Computed values

Calculations on Ba2MnNbO6 (I4/mmm) with r2SCAN+U yield a volume of 13.5 Å³ per atom.
With r2SCAN+rVV10, we obtain for La6Co2Ir (P-31m) a volume of 31.8 Å³ per atom.
With r²SCAN, we obtain for La2NiRh3Ga4 (P-4m2) a volume of 18.5 Å³ per atom.
With r2SCAN+rVV10, we obtain for La8GeP5 (I-4) a volume of 26.4 Å³ per atom.
Calculations on Pd12Bi3Te (P4/mmm) with r²SCAN yield a volume of 17.2 Å³ per atom.
Calculations on NbW2 (Fmmm) with r²SCAN yield a volume of 16.5 Å³ per atom.
Calculations on ordered Cs0.8Rb0.2I (Immm) with r2SCAN+rVV10 yield a volume of 54.9 Å³ per atom.
With r²SCAN, we obtain for KGaMo2O8 (C2/c) a volume of 16.3 Å³ per atom.
With r2SCAN+rVV10, we obtain for Rb6TcP4 (P63mc) a volume of 34.5 Å³ per atom.
Calculations on K2In3Br8 (C2/m) with r2SCAN+rVV10 yield a volume of 32.4 Å³ per atom.
With r²SCAN, we obtain for Nb6PtGe (Pm-3) a volume of 17.2 Å³ per atom.
With r²SCAN, we obtain for Sc4IrPt2 (R-3m) a volume of 19.2 Å³ per atom.
With r²SCAN, we obtain for Ni2IrSb6 (P-31m) a volume of 21.6 Å³ per atom.
Calculations on Co2Mn3S8 (C2/m) with r²SCAN yield a volume of 17.7 Å³ per atom.
With r²SCAN, we obtain for Y4Ru3Zn (P4/mmm) a volume of 20.2 Å³ per atom.
Calculations on Tl4SBrF (P21/m) with r2SCAN+rVV10 yield a volume of 28.0 Å³ per atom.
With r²SCAN, we obtain for ZnBeCr4S8 (F-43m) a volume of 17.0 Å³ per atom.
Calculations on Ni15Al4Sb (P4/mmm) with r²SCAN yield a volume of 11.3 Å³ per atom.
Experiment gives SmFe3(BO3)4 (R32) a volume of 10.03 Å³/atom (293 K, diffraction). With r2SCAN+U, we obtain for SmFe3(BO3)4 (R32) a volume of 10.1 Å³ per atom.
With r2SCAN+rVV10, we obtain for Cs2HfCl4F2 (C2/m) a volume of 28.7 Å³ per atom.
Calculations on PbZr(PO4)2 (C2/m) with r²SCAN yield a volume of 14.2 Å³ per atom.
Calculations on La3Ni2Rh2Ge4 (Immm) with r²SCAN yield a volume of 19.9 Å³ per atom.
Calculations on K8Cr4UO18(NO3)2 (P-1) with r²SCAN yield a volume of 16.0 Å³ per atom.
With r²SCAN, we obtain for SrRh2Sb2 (P4/nmm) a volume of 22.1 Å³ per atom.
Calculations on LaPt7Sb2P2 (I4/mmm) with r²SCAN yield a volume of 19.7 Å³ per atom.
With r²SCAN, we obtain for NiPd6Zn (P4/mmm) a volume of 14.3 Å³ per atom.
Calculations on TiPH (P-6m2) with r²SCAN yield a volume of 10.7 Å³ per atom.
Calculations on CsGaNpBr6 (P312) with r2SCAN+rVV10 yield a volume of 41.0 Å³ per atom.
With r²SCAN, we obtain for WCrB2 (Amm2) a volume of 9.5 Å³ per atom.
With r2SCAN+rVV10, we obtain for Rb3Ho3PaS8 (R-3m) a volume of 28.6 Å³ per atom.
Calculations on CoFeBr6 (C2/m) with r2SCAN+U+rVV10 yield a volume of 27.9 Å³ per atom.
Calculations on Na3Sc3CrTe8 (R-3m) with r2SCAN+rVV10 yield a volume of 29.2 Å³ per atom.